DFT results

## wurtzite MgO (P6_3mc), fixed ZnO cell
r2SCAN meta-GGA results
single-crystal elastic constant C33: 181.3 GPa
single-crystal elastic constant C44: 54.57 GPa
Poisson's ratio (Hill): 0.310
isotropic aggregate VP: 8.382 km/s
polycrystalline transverse sound velocity: 4.399 km/s
θD from the mean sound velocity: 641.9 K
lab value: unstrained MgO (Fm-3m): longitudinal speed of sound = 9.32 km/s (293 K); unstrained MgO (periclase, Fm-3m): transverse speed of sound = 6.041 km/s (298 K, isotropic average from single crystal, ultrasonic interferometry), Debye temperature = 946 K (single crystal); unstrained MgO (rock salt, Fm-3m): Poisson's ratio = 0.18 (293 K)

## rutile-type SiO2
DFT (PBEsol) results
single-crystal elastic constant C33: 709.6 GPa
single-crystal elastic constant C44: 234.5 GPa
Poisson's ratio (Hill): 0.216
isotropic aggregate VP: 11.65 km/s
polycrystalline transverse sound velocity: 7.015 km/s
θD from the mean sound velocity: 1157 K
lab value: C33 = 762 GPa (single crystal, Brillouin scattering), C44 = 252 GPa (stishovite (rutile structure), 298 K), Poisson's ratio = 0.217 (stishovite), longitudinal speed of sound = 11.9 km/s (stishovite), transverse speed of sound = 7.12 km/s (stishovite, polycrystal, 298 K, ultrasonic interferometry), Debye temperature = 1217 K (stishovite, 298 K, from elastic constants, from room-temperature elastic moduli)

## 8H-SiC, initial structure: P63mc
r2SCAN meta-GGA results
single-crystal elastic constant C33: 578.7 GPa
single-crystal elastic constant C44: 176.9 GPa
Poisson's ratio (Hill): 0.154
Vickers hardness HV from an empirical formula: 30.86 GPa
isotropic aggregate VP: 12.45 km/s
polycrystalline transverse sound velocity: 7.961 km/s
lab value: SiC (phase not stated): Vickers hardness = 25 GPa (ceramic), longitudinal speed of sound = 11.73 km/s (ultrasonic), transverse speed of sound = 7750 m/s (ceramic, ultrasonic pulse-echo); SiC (α, P63mc): Poisson's ratio = 0.14 (ceramic, sintered)

## β-MgCl2
DFT-LDA results
single-crystal elastic constant C33: 31.69 GPa
single-crystal elastic constant C44: 7.64 GPa
Poisson's ratio (Hill): 0.264